| Formula | Symmetry | Case | Theory | Remark | Result | experiment |
|---|---|---|---|---|---|---|
| NaAlSe2S | Cm | - | HSE06 | - | calculated smallest direct gap 1.256 eV | - |
| RhPt2Ge2 | P-3m1 | - | vdW-DF3-opt1 | - | formation energy -0.28 eV per atom | - |
| SrHgCu2As2 | P-3m1 | - | HSE06 | - | formation energy -0.38 eV per atom | - |
| BaFBr | P6̄m2, hexagonal | - | LDA | - | volume 24.9 Å³ per atom | BaFBr (P4/nmm): volume = 25.20 Å³/atom (diffraction) |
| HfVF₆ | Fm3̄m, cubic | - | SCAN+rVV10 | - | largest spin moment on one atom 2.677 μB | - |
| V₂Ru₃Zn | P4/mmm, tetragonal | - | PET-MAD-S 1.6 (machine-learned potential) | - | elastic constant C44 77.93 GPa; Poisson's ratio (Hill average) 0.300; longitudinal speed of sound in a polycrystal 5.664 km/s; transverse speed of sound in a polycrystal 3.027 km/s; elastic Debye temperature 423.1 K | - |
| orthorhombic NiGe | Pnma | -3% biaxial strain in the (001) plane | MACE-MPA-0 (machine-learned potential) | - | volume 13.4 Å³ per atom | unstrained NiGe (Pnma): volume = 13.40 Å³/atom (diffraction) |
| Hg₂GeSiAs₄ | I4̄, tetragonal | -2% axial strain in the [001] direction | HSE06 | - | calculated band gap 0.00 eV | - |
| GaIn₄N₅ | I4/m, tetragonal | - | r2SCAN | - | shear modulus (Hill average) 113.6 GPa; Young's modulus (Hill average) 284.6 GPa; elastic constant C11 324.9 GPa; elastic constant C12 118.5 GPa; elastic constant C13 137.4 GPa | - |
| CaFeOTe | P2₁/m, monoclinic | at the lattice parameters of CaFeOSe | PBEsol+DMFT | - | largest lasting moment of a d shell in the paramagnet 3.734 μB; largest instantaneous moment of a d shell 3.775 μB | - |
| tin ditelluride | Pnnm, orthorhombic | - | rev-vdW-DF2 | - | density of states within about 0.2 eV of the Fermi level 0.279 states/eV per atom | - |
| TiNbO₄ | Cmmm, orthorhombic | - | r2SCAN+SOC | - | calculated band gap 0.00 eV | - |
| Ta₂NbWCu₂ | Cmmm, orthorhombic | at the lattice parameters of Ta₂NbWRu₂ | HSE06 | - | calculated band gap 0.00 eV | - |
| tetradymite-type Sb₂SeTe₂ | - | sheared by +6.75% between the [11̄00] and [0001] axes | rVV10 | without LO-TO splitting | highest zone-center phonon 168 cm⁻¹ | unstrained Sb2SeTe2 (rhombohedral tetradymite-type, R-3m): highest zone-centre phonon = 168 cm⁻¹ (300 K, polarised micro-Raman) |
| ZrPd₃Au₂ | Cmmm, orthorhombic | -2% isotropic strain within the (001) plane | OFR2 | - | density of states within about 0.2 eV of the Fermi level 0.365 states/eV per atom; energy relative to the unstrained cell 9.262 meV/atom; mean in-plane stress, positive in tension -4.819 GPa | - |
| Mn3ReGa4Si4 | I4mm | - | PET-OMat-S (machine-learned potential) | - | transverse speed of sound in a polycrystal 3.696 km/s; elastic Debye temperature 519.9 K | - |
| Rb₂NbSeCl₅ | I4mm, tetragonal | P = 6 GPa | r2SCAN+D3(BJ) | - | lowest optical phonon at the zone centre (negative if imaginary) 51.70 cm⁻¹; mean electronic relative permittivity 4.420; long-wavelength refractive index (mean over directions) 2.102 | - |
| TaAlAg₄ | F4̄3m, cubic | - | HISS | - | lowest optical phonon at the zone centre (negative if imaginary) -67.18 cm⁻¹ | - |
| LiBeP | P4/nmm, tetragonal | - | mBJ | - | calculated band gap 1.82 eV | - |
| TiCuAl | P6₃/mmc, hexagonal | - | r2SCAN | - | resistivity times mean free path, ρλ (along c) 4.746 10⁻¹⁶ Ω m² | - |
| Zr₃Ga | Pmmn, orthorhombic | at the lattice parameters of Ti₃Ga | LDA (VWN) | - | density of states within about 0.2 eV of the Fermi level 0.961 states/eV per atom | - |
| copper selenite | P1̄, triclinic | P = 8 GPa | HSE06+D3(BJ) | not the ground state | largest spin moment on one atom 0.758 μB | CuSeO3 (monoclinic, P21/c) at ambient pressure: ordered moment = 0.46 μB (for Cu, 1.5 K, neutron diffraction) |
| Mn₄Pd₃Fe | P4/mmm, tetragonal | - | PBEsol | - | lowest optical phonon at the zone centre (negative if imaginary) 78.36 cm⁻¹ | - |
| Cd4S3Te | R3m | - | PBEsol | - | formation energy -0.54 eV per atom | - |
| Mo₃Ge₂Sn | P3m1, trigonal | - | optB88-vdW | - | magnetic moment 0.23 μB per atom | - |
| Rb₂AuCl | Cmcm, orthorhombic | +1.2% axial strain in the [010] direction | optB86b-vdW | - | calculated smallest direct gap 0.532 eV | - |
| chalcopyrite magnesium silicon phosphide | - | - | AM05 | - | volume 21.1 Å³ per atom | volume = 20.65 Å³/atom (diffraction) |
| Lu3N2 | P-3m1 | - | PET-OMAD-S (machine-learned potential) | - | volume 16.0 Å³ per atom | - |
| niobium monoxide | Pm3̄m, cubic | +0.5% axial strain in the [111] direction | MS2 | - | density of states within about 0.2 eV of the Fermi level 0.356 states/eV per atom; energy relative to the unstrained cell 0.249 meV/atom; uniaxial stress, positive in tension 1.503 GPa | - |
| Cd4Zn2Se5Te | P3m1 | - | WC | doubtful: it includes the strain energy of another functional's geometry | formation energy -0.52 eV per atom | - |
| AlGa₂PO₇ | Cm, monoclinic | - | PBEsol | - | formation energy -2.32 eV per atom | - |
| MoW₅Pt₂ | C2/m, monoclinic | - | MACE-MPA-0 (machine-learned potential) | - | bulk modulus 263 GPa | - |